Calculated properties

* ZnErCsSe3 [No. 63]: AM05 volume 29.6 Å³/atom [experiment: volume 29.45 Å³/atom (153 K, diffraction)]
* tetradymite-type Sb2Te2Se: OFR2 volume 30.5 Å³/atom [experiment: volume 30.32 Å³/atom (302 K, diffraction)]